First-principles data

| Formula | Space group | System | Theory | Result | experiment |
|---|---|---|---|---|---|
| Ca4PAsO | I4mm | - | PBEsol | lowest zone-center optical phonon frequency (negative if imaginary) 101.9 cm-1; mean high-frequency relative permittivity 8.113; directionally averaged long-wavelength refractive index 2.848 | - |
| ScN | R3m | - | PBEsol | lowest zone-center optical phonon frequency (negative if imaginary) 86.27 cm-1; mean high-frequency relative permittivity 6.723; directionally averaged long-wavelength refractive index 2.593; extraordinary minus ordinary refractive index 0.060 | ScN (Fm-3m): electronic permittivity = 8.3 (film, spectroscopic ellipsometry), refractive index = 2.46 |
| HfNb4 | R-3m | - | r2SCAN | lowest zone-center optical phonon frequency (negative if imaginary) 97.20 cm-1 | - |
| tetragonal Fe4Sn3 | I4/mmm, no. 139 | - | r2SCAN | lowest zone-center optical phonon frequency (negative if imaginary) 39.52 cm-1 | - |
| orthorhombic ordered Ba0.5Ca0.5BiO2I | Amm2, no. 38 | +2% isotropic strain within the (001) plane | PBEsol | lowest zone-center optical phonon frequency (negative if imaginary) 40.43 cm-1; mean high-frequency relative permittivity 5.177; directionally averaged long-wavelength refractive index 2.275 | - |
| Cu3TaS2Te2 | Cmm2 | - | r2SCAN | lowest zone-center optical phonon frequency (negative if imaginary) 69.50 cm-1; mean high-frequency relative permittivity 7.215; directionally averaged long-wavelength refractive index 2.686 | - |
| triclinic Ag4O3S3 | P1, no. 1 | at p = 2.5 GPa | PBEsol | lowest zone-center optical phonon frequency (negative if imaginary) 70.01 cm-1 | - |
| rhombohedral ordered In0.5Al0.5N | R3m, no. 160 | -0.8% isotropic strain within the (10-10) plane | r2SCAN | lowest zone-center optical phonon frequency (negative if imaginary) 144.1 cm-1; lattice thermal conductivity (κxx + κyy + κzz)/3 at 300 K 86.17 W/(m K); κL perpendicular to c at 300 K 94.76 W/(m K); c-axis phonon thermal conductivity κph at T = 300 K 68.99 W/(m K); lattice thermal conductivity (κxx + κyy + κzz)/3 at 300 K with one isotope per element 87.21 W/(m K) | - |
| cubic MoNbRuZr | F-43m, no. 216 | - | HSE06 | lowest zone-center optical phonon frequency (negative if imaginary) 188.8 cm-1 | - |
| cubic BaGeSr | F-43m, no. 216 | - | LDA | lowest zone-center optical phonon frequency (negative if imaginary) 97.12 cm-1 | - |
| trigonal ordered Hg0.5Zn0.5Te | P3m1, no. 156 | - | HSE06 | lowest zone-center optical phonon frequency (negative if imaginary) 20.63 cm-1 | - |
| LaAlSeS | Pm | -1.6% biaxial strain in the (001) plane | PET-OMAD-S (machine-learned potential) | lowest zone-center optical phonon frequency (negative if imaginary) 106.3 cm-1 | - |
| rhombohedral BiNaSeTe | R3m, no. 160 | - | PET-MAD-S 1.6 (machine-learned potential) | lowest zone-center optical phonon frequency (negative if imaginary) 63.68 cm-1; lattice thermal conductivity (κxx + κyy + κzz)/3 at 300 K 1.140 W/(m K); κL perpendicular to c at 300 K 1.357 W/(m K); c-axis phonon thermal conductivity κph at T = 300 K 0.706 W/(m K); lattice thermal conductivity (κxx + κyy + κzz)/3 at 300 K with one isotope per element 1.143 W/(m K) | - |
| tetragonal ordered CsSrP0.5As0.5 | P4mm, no. 99 | - | PET-OMAD-S (machine-learned potential) | lowest zone-center optical phonon frequency (negative if imaginary) 30.02 cm-1; lattice thermal conductivity (κxx + κyy + κzz)/3 at 300 K 0.879 W/(m K); κL perpendicular to c at 300 K 1.046 W/(m K); c-axis phonon thermal conductivity κph at T = 300 K 0.546 W/(m K); lattice thermal conductivity (κxx + κyy + κzz)/3 at 300 K with one isotope per element 0.880 W/(m K) | - |
| tetragonal Ba2OTe | P4/nmm, no. 129 | - | PBEsol | lowest zone-center optical phonon frequency (negative if imaginary) 34.50 cm-1; mean high-frequency relative permittivity 5.524; directionally averaged long-wavelength refractive index 2.350; extraordinary minus ordinary refractive index -0.098 | - |
| trigonal GeO6SnTi | P312, no. 149 | - | rigid-ion Morse (force field) | lowest zone-center optical phonon frequency (negative if imaginary) 191.2 cm-1 | - |
| monoclinic Be2F5Rb | C2, no. 5 | [010]–[100] shear strain: +3% | PBEsol | lowest zone-center optical phonon frequency (negative if imaginary) 47.20 cm-1; mean high-frequency relative permittivity 1.883; directionally averaged long-wavelength refractive index 1.372 | unstrained Be2F5Rb (phase not stated): refractive index = 1.332 (mean index) |
| tetragonal Hf2MgSn | P4/mmm, no. 123 | - | PBEsol | lowest zone-center optical phonon frequency (negative if imaginary) 122.7 cm-1; ρab (phonon-limited, 300 K) 20.23 micro-ohm cm; c-axis electron-phonon resistivity at 300 K 46.15 micro-ohm cm; dimensionless electron–phonon coupling λel-ph 0.528; electron mean free path λ (300 K) 5.069 nm | - |
| trigonal C5MoNbW3 | P3m1, no. 156 | - | PBEsol | lowest zone-center optical phonon frequency (negative if imaginary) 96.62 cm-1; ρab (phonon-limited, 300 K) 16.93 micro-ohm cm; c-axis electron-phonon resistivity at 300 K 49.09 micro-ohm cm; dimensionless electron–phonon coupling λel-ph 0.258; electron mean free path λ (300 K) 9.909 nm | - |
| tetragonal ordered Ga0.4Al0.6P | I-4m2, no. 119 | - | PBEsol | lowest zone-center optical phonon frequency (negative if imaginary) 77.81 cm-1; lattice thermal conductivity (κxx + κyy + κzz)/3 at 300 K 35.81 W/(m K); κL perpendicular to c at 300 K 41.61 W/(m K); lattice thermal conductivity (κxx + κyy + κzz)/3 at 300 K with one isotope per element 36.48 W/(m K) | - |
| orthorhombic CuLaPtY | Amm2, no. 38 | - | PBEsol | lowest zone-center optical phonon frequency (negative if imaginary) 72.35 cm-1; dimensionless electron–phonon coupling λel-ph 0.483; electron mean free path λ (300 K) 4.416 nm | - |
| orthorhombic K2S2Zn | Ibam, no. 72 | - | HSE06 | lowest zone-center optical phonon frequency (negative if imaginary) 83.83 cm-1 | - |
| Al2Sn2Se3S | Fmm2 | - | PBEsol | lowest zone-center optical phonon frequency (negative if imaginary) 50.62 cm-1 | - |
| rhombohedral ordered HgSe0.8Te0.2 | R-3m, no. 166 | - | PET-MAD-S 1.6 (machine-learned potential) | lowest zone-center optical phonon frequency (negative if imaginary) -75.81 cm-1 | - |